optB88-vdW run on ordered TiSTe0.5Se0.5 (P3m1, no. 156) finished: density of states within about 0.4 eV of the Fermi level = 0.344 states/eV per atom
GGA-PBE run on cadmium diiodide (CdI2), atomically thin sheet finished: ionization energy = 6.41 eV
GGA-PBEsol run on CeRuPO (P4/nmm), at 15 GPa finished: lattice constant a = 3.902 Å, lattice constant c = 7.440 Å, density = 8.447 g/cm³, mean distance to the nearest neighbour = 2.278 Å, shortest distance from P to its first shell of neighbours = 2.285 Å, longest distance from P to its first shell of neighbours = 2.285 Å; vs lab value: CeRuPO (tetragonal ZrCuSiAs type, P4/nmm) at ambient pressure: a = 4.028, c = 8.256 Å (powder X-ray diffraction)
LDA (VWN) run on MoReS2Se2 (Cm, no. 8), +1.6% biaxial strain parallel to (100) finished: density of states within about 0.2 eV of the Fermi level = 0.464 states/eV per atom